Calculated properties

ordered In0.75Ga0.25P (No. 115) ((001) biaxial strain, ε = -0.8%) was studied in MACE-MPA-0+D3(BJ) (machine-learned potential), where its energy relative to the unstrained cell equals 0.914 meV/atom and its mean in-plane stress, positive in tension equals -0.762 GPa.

CdMnTi2O6 (R3) (+1.2% shear strain between [11-20] and [0001]) was studied in SevenNet-0 (machine-learned potential), where its energy relative to the unstrained cell equals 0.173 meV/atom and its shear stress equals 0.398 GPa.

Mo2Ir2NiSi4 (No. 156) was studied in MS2 (remark: doubtful: it includes the strain energy of another functional's geometry), where its energy of formation equals -0.05 eV/atom.

A freestanding sheet of GeSe (both in-plane lattice constants changed by -2%) was studied in PBE (remark: without LO-TO splitting), where its top optical phonon equals 225 cm-1.

W2MoSi6 (No. 71) was studied in PBE, where its energy of formation equals -0.38 eV/atom.

Within PBE, thortveitite-type Mg2As2O7 (No. 12) ((010) biaxial strain, ε = -3%) is found to have an energy relative to the unstrained cell of 11.33 meV/atom and a mean in-plane stress, positive in tension of -4.899 GPa.

trigonal Te was studied in r²SCAN+D3(BJ)-ATM, where its lowest optical phonon at the zone centre (negative if imaginary) equals 86.80 cm⁻¹.

AuBiPF (No. 156) was studied in PET-MAD-S 1.6 (machine-learned potential) (remark: doubtful: it includes the strain energy of another functional's geometry), where its energy of formation equals -0.50 eV/atom.

NbAl5 (P-3m1) was studied in PET-MAD-S 1.6 (machine-learned potential), where its shear modulus (Hill average) equals 20.07 GPa, its Young's modulus (Hill average) equals 56.37 GPa, its elastic constant C11 equals 125.7 GPa, its elastic constant C12 equals 89.07 GPa, its elastic constant C13 equals 72.04 GPa and its elastic constant C33 equals 173.1 GPa.

Within LDA, Fe3PdPtNi (No. 156) is found to have a density of 11.94 g/cm³, a mean distance to the nearest neighbour of 2.396 Å, a lattice constant a of 4.090 Å, a lattice constant c of 5.066 Å and a mean distance from the Pd site to its 11 nearest neighbours of 2.580 Å.

Within PET-OMAD-S (machine-learned potential), MoC (No. 194) is found to have a volume of 11.8 Å³/atom.

Within r2SCAN, TiWO5 (No. 31) (applied [010]–[001] shear of +6.75%) is found to have a mean distance to the nearest neighbour of 1.809 Å, a shortest distance from W to its first shell of neighbours of 1.761 Å and a longest distance from W to its first shell of neighbours of 2.115 Å.

Within SevenNet-0 (machine-learned potential), Ag2Cl3 (No. 167) is found to have a volume of 23.7 Å³/atom.

Zr4CN3 (No. 65) was studied in PBEsol, where its energy of formation equals -1.74 eV/atom.

Within LDA, SrHfO3 (No. 127) is found to have a calculated smallest direct gap of 3.696 eV. When SrHfO3 (Pnma) is measured, the band gap is 6.1 eV (film, spectroscopic ellipsometry).

GeTiO4 (No. 113) was studied in PBEsol, where its mean electron mass equals 1.34 m_e.